Computed values

DFT-r2SCAN gives WReSe4 (space group P-6m2) a density of states within about 0.2 eV of the Fermi energy of 0.553 states/eV per atom. r2SCAN+rVV10 predicts that GeSb₂Te₄ (space group R3̄m, #166) (+2% uniaxial strain along [1-100]) (remark: doubtful) has a density of states within about 0.2 eV of the Fermi energy of 0.329 states/eV per atom. WC gives Co₄N (space group Pm3̄m, #221) (on the lattice of Mn4N) a density of states within about 0.2 eV of the Fermi energy of 1.339 states/eV per atom, a DOS spin polarization near E_F of -78.05 % and a maximum local spin moment of 1.882 μB. As measured, Co4N (Pm-3m) has an ordered moment of 1.75 μB (film, for Co, 17 K, polarised neutron reflectivity at 0.5 T). DFT-r2SCAN gives Sr2BiNbO6 (space group P4/mmm) a density of states within about 0.2 eV of the Fermi energy of 0.129 states/eV per atom. DFT-PBE predicts that PtCuAl₂ (space group P3̄m1, #164) has a density of states within about 0.2 eV of the Fermi energy of 0.413 states/eV per atom and a mean Fermi velocity ⟨v_F⟩ of 8.395 10⁵ m/s. DFT-PBE gives FeCuB8 (space group C2/m) a density of states within about 0.2 eV of the Fermi energy of 0.210 states/eV per atom. DFT-PBEsol gives In₄PAsSb₂ (space group Cm, #8) (+1% biaxial strain in the (001) plane) (remark: doubtful) a density of states within about 0.2 eV of the Fermi energy of 0.038 states/eV per atom. DFT-PBE gives PtSiCSn (space group P3m1, #156) a density of states within about 0.2 eV of the Fermi energy of 0.418 states/eV per atom. DFT-PBE predicts that SrCd₂Sb₂ (space group P3̄m1, #164) has a density of states within about 0.2 eV of the Fermi energy of 0.031 states/eV per atom. rVV10 predicts that NiAs-type TiTe has a density of states within about 0.2 eV of the Fermi energy of 0.685 states/eV per atom and a mean Fermi velocity ⟨v_F⟩ of 2.375 10⁵ m/s. DFT-PBEsol gives LaPt (space group Cmcm, #63) a density of states within about 0.2 eV of the Fermi energy of 0.723 states/eV per atom, a mean Fermi velocity ⟨v_F⟩ of 5.507 10⁵ m/s, an orientationally averaged unscreened plasma frequency of 5.417 eV and a ρ × λ (directional average) of 10.86 10⁻¹⁶ Ω m². DFT-PBEsol gives Ni₆GeSi (space group P4/mmm, #123) (-1.2% biaxial strain in the (001) plane) (remark: doubtful) a density of states within about 0.2 eV of the Fermi energy of 0.451 states/eV per atom. DFT-PBEsol predicts that YCd₃ (space group Fm3̄m, #225) (at 4 GPa) has a density of states within about 0.2 eV of the Fermi energy of 0.307 states/eV per atom and a mean Fermi velocity ⟨v_F⟩ of 8.585 10⁵ m/s. rev-vdW-DF2 gives ReMoO₆ (space group Amm2, #38) a density of states within about 0.2 eV of the Fermi energy of 0.194 states/eV per atom. DFT (LDA) gives MnVP₂ (space group Pmn2₁, #31) (-3% uniaxial strain along [100]) a density of states within about 0.2 eV of the Fermi energy of 0.815 states/eV per atom. DFT-PBEsol gives Fe₃Co₂Mn (space group P3̄m1, #164) (on the lattice of Fe3Co2Pt) a density of states within about 0.2 eV of the Fermi energy of 0.899 states/eV per atom, a DOS spin polarization near E_F of 28.21 % and a maximum local spin moment of 2.697 μB. DFT-PBEsol gives Pt2Ni2SiGe3 (space group Pm) (+3% biaxial strain in the (001) plane) a density of states within about 0.2 eV of the Fermi energy of 0.306 states/eV per atom, a strain-induced change in total energy of 16.98 meV per atom and an avg. in-plane stress (+ = tension) of 6.215 GPa. DFT-r2SCAN predicts that GaBBi₂ (space group P4̄m2, #115) (at 4 GPa) has a density of states within about 0.2 eV of the Fermi energy of 0.083 states/eV per atom. DFT-r2SCAN predicts that NiFe (space group R3̄m, #166) has a density of states within about 0.2 eV of the Fermi energy of 0.819 states/eV per atom, a mean Fermi velocity ⟨v_F⟩ of 3.852 10⁵ m/s, a DOS spin polarization near E_F of -68.05 % and a maximum local spin moment of 2.772 μB. Experiment gives Fe0.5Ni0.5 (alloy, Fm-3m) an ordered moment of 2.54 μB (single crystal, for Fe, 300 K, disordered, neutron scattering). DFT-PBE gives TaW₆ (space group I4/mmm, #139) (-1.5% biaxial strain in the (001) plane) (remark: doubtful) a density of states within about 0.2 eV of the Fermi energy of 0.348 states/eV per atom. DFT-PBE gives PtNi₃ (space group C2/m, #12) (-0.5% uniaxial strain along [001]) a density of states within about 0.2 eV of the Fermi energy of 1.570 states/eV per atom, a DOS spin polarization near E_F of -72.60 %, a maximum local spin moment of 0.742 μB, a strain-induced change in total energy of 0.236 meV per atom and a uniaxial normal stress (compression negative) of -1.220 GPa. AM05 gives cubic Laves phase ZrV₂ (+1% biaxial strain in the (110) plane) a density of states within about 0.2 eV of the Fermi energy of 1.905 states/eV per atom. DFT-r2SCAN predicts that zinc-blende GaBi (-2% biaxial strain in the (110) plane) has a density of states within about 0.2 eV of the Fermi energy of 0.073 states/eV per atom. BLYP gives Co₃Pt₂Cu₃ (space group P4̄m2, #115) a density of states within about 0.2 eV of the Fermi energy of 1.091 states/eV per atom, a DOS spin polarization near E_F of -67.19 % and a maximum local spin moment of 1.742 μB.